## orthorhombic Fe4ZnB4Si [#65], FM spin arrangement
LAK results
computed band gap: 0.00 eV

## 3R-MoS2 [#160], under biaxial strain of +1.5% in the (0001) plane
HSE06@PBE results
computed band gap: 1.15 eV

## orthorhombic CdF2 [#58]
HSEsol results
computed band gap: 4.79 eV
measured: CdF2 (Fm-3m): band gap 8.0 eV (approximate value)

## rhombohedral Na2FCl [#166]
DFT (PBE) results
computed band gap: 4.32 eV

## rhombohedral V4MoN5 [#166]
DFT (PBE) results
computed band gap: 0.00 eV

## monoclinic Ga3AlB2N6 [#8], at 4 GPa
HSE06@PBE results
computed band gap: 4.31 eV

## cubic LaGaO3 [#221]
PBE0 results
computed band gap: 5.37 eV
measured: LaGaO3 (Pnma): band gap 4.4 eV

## trigonal ordered Mg0.125Cd0.875O [#156]
PBE+D3(BJ) results
computed band gap: 0.00 eV

## AlSb, in the GaSb lattice
DFT-LDA results
computed band gap: 1.13 eV
measured: unstrained AlSb (F-43m): band gap 1.63 eV (300 K, bulk)

## cubic ordered Mg0.75Zn0.25O [#221], ε_[110] = +1%, uniaxial
WC results
computed band gap: 2.02 eV

## tetragonal ScInAlN3 [#107], under biaxial strain of +1.5% in the (001) plane
HSE06 hybrid DFT results
computed band gap: 2.08 eV

## Al5P2As3 [Imm2]
HSEsol results
computed band gap: 2.01 eV

## alpha-LiFeO2-type LiInO2, under biaxial strain of -1.5% in the (001) plane
HSE06@PBE results
computed band gap: 3.26 eV
measured: LiInO2 (I41/amd): optical gap 4.0 eV (from a Tauc plot, at an unstated temperature, by diffuse reflectance, on a powder)

## ZrMo2O8 [P-3m1], -1.5% biaxial strain in the (0001) plane
vdW-DF-cx results
computed band gap: 3.13 eV

## monoclinic ordered Sn0.3125Ge0.3125Si0.375 [#8], under biaxial strain of +1.5% in the (001) plane
WC results
computed band gap: 0.00 eV

## Ga4As3Bi [Pmm2], at 8 GPa
SCAN results
remark: doubtful: the gap is so narrow that the bands may be crossed or inverted
computed band gap: 0.11 eV

## rhombohedral La2WO6 [#148]
HSE06 hybrid DFT results
computed band gap: 4.29 eV

## B1 PbTe, under biaxial strain of +0.8% in the (111) plane
HSE06 hybrid DFT results
computed band gap: 0.90 eV
measured: unstrained PbTe (rock salt, Fm-3m): band gap 0.32 eV (300 K)

## chalcopyrite MgSiN2 [#122], ε_[001] = +0.8%, uniaxial
DFT (PBE) results
computed band gap: 3.46 eV
measured: unstrained MgSiN2 (wurtzite-type superstructure, orthorhombic, Pna21): band gap 5.6 eV (powder, X-ray absorption and emission spectroscopy)

## TiNiSi4 [R-3m]
DFT-LDA results
computed band gap: 0.00 eV

## Ir2Al9 [P21/c], -3.6% uniaxial strain along [001], other dimensions held
r2SCAN+rVV10 results
computed band gap: 0.00 eV

## WMo3O12 [Pm]
AM05+U results
computed band gap: 1.68 eV

## tetragonal PbTiO3 [#99], uniaxial strain ∥ [001]: +1.6%, transverse dimensions constant
HSE06 hybrid DFT results
computed band gap: 3.25 eV

## trigonal ordered MoSe1.5Te0.5 [#156], P3m1-ordered, unlike-pair fraction 15%
PBE+D3(BJ) results
computed band gap: 0.36 eV
measured: MoSe1.5Te0.5 (alloy, P63/mmc): optical gap 1.42 eV (1 layer, photoluminescence peak)